Computed values

Si-III, +3% biaxial strain in the (001) plane / SCC-DFTB (tight binding) / computed band gap: 0.00 eV; vs measured: unstrained Si (BC8, Ia-3): band gap 0.03 eV (direct)
ordered LiTa0.5Nb0.5O3 [R3] / HSE06@PBE / computed band gap: 5.44 eV
Ba2TiSnO6 [P4/mmm] / HSE / computed band gap: 3.28 eV
ZnHgSSe [R3m], +1% biaxial strain in the (0001) plane / HSE06@PBE / computed band gap: 1.19 eV
HfSSe, sheet / HSE / computed band gap: 1.38 eV
NaKNiF4 [I4mm], +1.2% biaxial strain in the (001) plane / GGA-PBEsol / computed band gap: 0.56 eV
AlPS4 [P-42c] / GW (G₀W₀@PBE) / computed band gap: 4.03 eV
PtPdSi4 [R-3m], +4.5% shear strain between [1-100] and [0001] / RPBE / computed band gap: 0.00 eV
ordered Ga1.5Al0.5O3 [Cm], at 8 GPa / PBE+D3 / computed band gap: 2.85 eV; vs measured: Ga1.5Al0.5O3 (alloy, monoclinic beta, C2/m): band gap 5.15 eV (film, XPS energy loss onset)
LiTl2InF6 [Fm-3m], -1% uniaxial strain along [001] / PBE0@PBE / computed band gap: 5.98 eV
BiSbTe3 [C2] / HSE / computed band gap: 0.68 eV
FeCoSi4 [R-3m], at 15 GPa / GGA-PBEsol / computed band gap: 0.00 eV